As measured, Ba2B6O9(OH)4 (P21) has a volume of 9.86 Å³/atom (296 K, diffraction). At the HSE06+D3 level, Ba2B6O9(OH)4 (P21) shows a V/N of 9.7 A^3/atom. According to MACE-MPA-0 (a learned potential that was trained on PBE), at its own relaxed structure and not DFT's, GdRh2 (Fd-3m) has a V/N of 18.4 A^3/atom.